DFT results

According to r2SCAN0, Ag3PO4 (space group P-43n) has an enthalpy of formation of -1.3 eV per atom. Experiment gives it a formation enthalpy of -1005 kJ/mol (298 K).

According to B3LYP, GaBr3 (space group P2_1/c, No. 14) (remark: it relaxed far from the starting structure) has a cell volume per atom of 133 A^3/atom. Experimentally, GaBr3 (P21/c) has a volume of 32.76 Å³/atom (diffraction).

According to MS2, rock-salt AgBr has a shear modulus (isotropic average) of 8.89 GPa, a Young's modulus (isotropic average) of 25.0 GPa, an aggregate Poisson's ratio of 0.407, an elastic stiffness c11 of 64.1 GPa, an elastic stiffness c12 of 34.8 GPa and an elastic stiffness c13 of 34.8 GPa. In experiments on it, the shear modulus is 8.7 GPa (treated as isotropic solid), the Young's modulus is 25.3 GPa, the Poisson's ratio is 0.401 (treated as isotropic solid), the C11 is 63.13 GPa (195 K) and the C12 is 33 GPa (single crystal, 293 K, ultrasonic).

At the r2SCAN+D3 level, cubic ZrO2 (space group Fm-3m) (remark: without LO-TO splitting) shows a highest optical phonon frequency at Γ of 580 cm^-1. In experiments on ZrO2 (monoclinic, P21/c), the highest zone-centre phonon is 753 cm⁻¹ (powder, Raman spectroscopy).

According to HSE06, PbMg2 (space group Fm-3m, No. 225) (r²SCAN-relaxed geometry) has a calculated VBM–CBM gap of 0.2 eV.

At the PBE+U level, Mn4Be3Si3O12S (space group P-43n, No. 218) shows a bulk modulus of 110 GPa. Experimentally, it has a bulk modulus of 111 GPa (helvite, single crystal, single-crystal compression).

According to DD-RSH-CAM with spin-orbit coupling, α-SnSe (space group Pnma, No. 62) (based on the r²SCAN-rVV10 crystal structure) has a calculated smallest direct band-gap energy E_g,dir of 1.17 eV. In the lab, it shows a smallest direct gap of 1.3 eV.

According to PBEsol, hcp Er (remark: 4f moments left out) has a net spin moment of 0.0 μB/atom. Experiment gives it a saturation moment per atom of 9.1 μB (0 K).

At the RPBE level, tetragonal GdC2 shows a Gd spin magnetic moment m_s of 6.82 Bohr magnetons.

At the optB88-vdW level, SmCrO3 (space group Pnma) shows a cell volume per atom of 11 A^3/atom. Experiment gives SmCrO3 (Pm-3m) a volume of 11.50 Å³/atom (diffraction).

According to vdW-DF3-opt2, Al2Be3Si6O18 beryl has an enthalpy of formation of -3.0 eV per atom. Experiment gives it a formation enthalpy of -9007 kJ/mol (beryl, 298 K).

At the mTASK level, BiKSe2 (space group R-3m, No. 166) (based on the r²SCAN-rVV10 crystal structure) shows a calculated VBM–CBM gap of 2.3 eV. In experiments on it, the band gap is 1.09 eV (powder, diffuse reflectance).

At the r2SCAN+D3 level, orthorhombic LaGaO3 (space group Pnma) shows an electronic part of the relative permittivity (ε_el) of 4.63.

According to r2SCAN+rVV10, ZnTm2BaO5 (space group Pnma, No. 62) has a cell volume per atom of 13 A^3/atom. In the lab, ZnTm2BaO5 (Pnma) shows a volume of 13.57 Å³/atom (diffraction).

At the B3LYP level, CsCl-type RuZr shows a net spin moment of 0.0 μB/atom.

At the PBEsol level, marcasite-type FeSe2 (space group Pnnm, No. 58) shows a cell volume per atom of 16 A^3/atom. In experiments on it, the volume is 16.48 Å³/atom (50 K, diffraction).